3R-MoSe$_{2}$ by HSE06@PBE => calculated band-gap energy 1.1 eV; vs observed: MoSe2 (3-layer polytype, R3m): optical gap = 1.4 eV (nanostructure, 2 layers, 4 K, photoluminescence)
Al$_{2}$AsP (P$\bar{4}$m2) by PBE0@PBE => calculated band-gap energy 2.5 eV
In (Im-3m), (110) surface, 10.8 Å film by DFT-PBE => calculated band-gap energy 0.0 eV; vs observed: bulk In (phase not stated): band gap = 0 eV (a metal, no gap)
(110)-oriented MgHfN$_{2}$ surface (I$\bar{4}$2d), 5.1 Å thick film by DFT-PBE => calculated band-gap energy 1.2 eV
(11$\bar{2}$0)-oriented HgZnTe$_{2}$ surface (P3m1), 8.9 Å thick film by PBE+D3 => calculated band-gap energy 1.4 eV
PbO (P4/nmm) by DFT (LDA) => calculated band-gap energy 1.0 eV; vs observed: band gap = 1.96 eV (α, direct)
ScAlN$_{2}$ (P4/mmm) by HSEsol => calculated band-gap energy 1.8 eV
RbCaCl3 (Pm-3m) by PBEsol+D3 => calculated band-gap energy 5.1 eV